Computed values

When unstrained NaLuS2 (R-3m) is measured, the volume is 21.49 Å³/atom (293 K, diffraction). We ran r²SCAN on NaLuS2 [R-3m] (+1.5% uniaxial strain along [1-100]) and found that its volume per atom is 22 Å³/atom.
When alpha-NaFeO2-type LiNiO2 is calculated with PET-OMat-S (machine-learned potential), the volume per atom is 9 Å³/atom.
When WMoSTe3 [P3m1] (under uniaxial strain of -2% in the [1-100] direction) is calculated with rVV10, the volume per atom is 24 Å³/atom.
As measured, TiO2 (P42/mnm) has a volume of 10.39 Å³/atom (300 K, diffraction). When rutile TiO2 [P42/mnm] is calculated with MACE-MPA-0 (machine-learned potential), the volume per atom is 11 Å³/atom.
When SrPbAsBr [Pmm2] is calculated with PBE+D3(BJ), the volume per atom is 42 Å³/atom.
We ran GGA-PBE on AlBP2 [P3m1] and found that its volume per atom is 16 Å³/atom.
Measurements on InTe (Fm-3m) find a volume of 29.22 Å³/atom (diffraction). When InTe [P6_3/mmc] is calculated with PBE+D3(BJ), the volume per atom is 35 Å³/atom.
When IrNi3GeSi3 [Pm] is calculated with PET-OMat-S (machine-learned potential), the volume per atom is 13 Å³/atom.